At the PBE level, ZrHfO4 (space group P-4m2) (+1% biaxial strain in the (001) plane) (remark: without LO-TO splitting) shows a top zone-centre optical mode of 619 1/cm.

According to PBEsol, MnP-type nickel monogermanide (-0.8% [100] uniaxial strain) has an a-axis lattice constant of 5.271 Å, a b lattice parameter of 3.455 Å, a c-axis lattice parameter of 5.738 Å, a crystallographic density Dx of 8.348 g/cm3, a mean nearest-neighbour distance of 2.319 Å and a shortest bond length from Ni to its first coordination sphere of 2.319 Å. Experimentally, NiGe (Pnma) has a = 5.381, b = 3.428, c = 5.811 Å (diffraction, on the paper's own axes).

At the rev-vdW-DF2 level, Mg2CuGeO4 (space group Cm) (-0.75% uniaxial strain along [001]) shows a volume of 10.4 Å³ per atom.

At the r²SCAN level, Rh3Ge2Se2 (space group R-3m, rhombohedral) shows a crystallographic density Dx of 8.513 g/cm3, a mean nearest-neighbour distance of 2.482 Å, an a-axis lattice constant of 5.572 Å, a c-axis lattice parameter of 13.32 Å and an avg. 1NN shell distance (Ge site) of 2.750 Å.

At the r2SCAN+SOC level, the Au-Cu-Sn compound AuCuSn2 (space group P-3m1, trigonal) shows a formation energy from the elements of -0.09 eV/atom.

According to HSE06@PBE, Zn2SSe (space group P3m1) (-0.5% biaxial strain in the (0001) plane) has a calculated VBM–CBM gap of 2.41 eV.

At the r²SCAN level, wolframite-type magnesium wolframate ((010) biaxial strain, ε∥ = -3%, ε⊥ = 0) shows a mean nearest-neighbour distance of 1.858 Å, a shortest bond length from O to its first coordination sphere of 1.790 Å and a distance from O to its farthest first-shell neighbor of 2.112 Å.

According to PBE, the Mn-Fe-Ni compound MnFeNi (space group Fmm2, orthorhombic) has a volume of 11.1 Å³ per atom.

At the PBE level, TaW5N6 (tantalum tungsten nitride) (space group C2/m, monoclinic) shows a calculated VBM–CBM gap of 0.00 eV.

At the PBE level, CTiO4 (space group I4_1/amd, tetragonal) shows a volume of 8.6 Å³ per atom.

According to PBEsol, MnPdF4 (manganese palladium fluoride) (space group Cmmm, orthorhombic) ((010)-layered antiferromagnetic order) has a crystallographic density Dx of 4.971 g/cm3 and a mean nearest-neighbour distance of 2.010 Å.

At the rSCAN level, cubic indium mononitride ((001) biaxial strain, ε = -2.4%) shows a volume of 15.2 Å³ per atom. In the lab, unstrained InN (P63mc) shows a volume of 15.39 Å³/atom (diffraction).